DFT results

At the DFT-LDA level, eta-AuSn4 (Ccce) shows a density of electronic states g(E) within roughly 0.2 eV on either side of the Fermi level of 0.425 states/eV per atom. According to r²SCAN, a neutral vacancy on the lithium sublattice in ordered Na$_{0.75}$Li$_{0.25}$I (No. 215) (32 atoms/cell) has a calculated largest energy gap near the Fermi level of 4.324 eV and a calculated E$_{gap}$ (HOMO-LUMO) of 0.000 eV. According to PBE+D3(BJ), TiBr$_3$Cl (No. 5) (remark: doubtful) has an electron effective mass of 3.81 m_e. According to GGA-PBEsol, the (001) surface of RuCoSi2 (P21) (4.6 Å film) has a workfunction of 4.66 eV. Measurements on ZnSnO3 (phase not stated) find a band gap of 3.5 eV (1e+20 carriers per cm³). At the GGA-PBE level, a (100)-oriented surface of ZnSnO$_3$ (zinc tin trioxide) (No. 12) (12.6 Å slab) shows a calculated VBM–CBM gap of 0.62 eV. At the PET-MAD-S 1.6 (machine-learned potential) level, ordered Al$_{0.7}$In$_{0.1}$Ga$_{0.2}$As$_{0.4}$Sb$_{0.6}$ (No. 6) shows a Hill shear modulus of 30.80 GPa, an E$_{Hill}$ of 78.05 GPa, a frequency of the highest optical mode at Γ in the computed cell of 363.6 cm-1, an In$_4$GaAs$_2$Sb$_3$–Al$_4$GaAs$_2$Sb$_3$ mixing energy (Cm endmembers as reference) of 4.238 meV atom⁻¹, an isotropic Poisson ratio (VRH) of 0.267 and a Vickers hardness (empirical model) of 4.651 GPa. At the DFT-LDA level, a neutral gallium-on-arsenic antisite in Ga$_3$AsSb$_2$ (No. 156) (24 atoms/cell) shows a density of electronic states g(E) within roughly 0.4 eV on either side of the Fermi level of 0.225 states/eV per atom. At the GLLB-SC level, a 2D form of ordered Hf$_{0.5}$Ti$_{0.5}$NCl (No. 25) (1L) shows a calculated VBM–CBM gap of 2.14 eV. According to GGA-PBEsol, a (111)-cut slab of Ag$_3$Ni (thickness t ≈ 9 Å) has a calculated VBM–CBM gap of 0.00 eV. In experiments on bulk NaNbO3 (Pbcm), the smallest direct gap is 4.45 eV (295 K, spectroscopic ellipsometry). According to HSE06+D3(BJ), the (10-11) surface of ilmenite-type NaNbO3 (R-3) (4.5 Å film) has a calculated direct band gap of 5.490 eV. According to rev-vdW-DF2, a 2D form of tungstenite (tungsten disulphide) (No. 194) (3-layer) has a mean nearest-neighbour (NN) spacing of 2.416 angstrom, a z$_{max}$ − z$_{min}$ of the atomic positions of 15.58 angstrom and an average layer spacing d$_{avg}$ of 6.214 angstrom. According to GGA-PBE, a Co$_2$NbScSb$_2$(11$\bar{2}$0) slab (No. 160) (6.3 Å slab) (remark: doubtful: it includes the strain energy of another functional's geometry) has a surface formation energy of 1.62 J m⁻². At the HSE06@PBE level, a 2D form of ordered SnSe$_{0.25}$S$_{0.75}$ (No. 6) (1L) shows an ionization energy of 4.47 eV. At the HSEsol level, an ordered Hf$_{0.5}$Ti$_{0.5}$O$_2$(110) slab (No. 109) (4.7 Å slab) shows an ionization energy of 9.00 eV. According to AM05, a neutral vacancy on the chlorine sublattice in halite (table salt) (32 atoms/cell) has a total spin magnetic moment of the cell of 1 Bohr magnetons and a highest spin magnetic moment among all atomic sites of 0.013 Bohr magnetons. In experiments on bulk AlN (2H, P63mc), the band gap is 6.2 eV (direct). According to GGA-PBE, a 2H-aluminium nitride(10$\bar{1}$0) slab (5.4 Å slab) has a calculated VBM–CBM gap of 2.53 eV.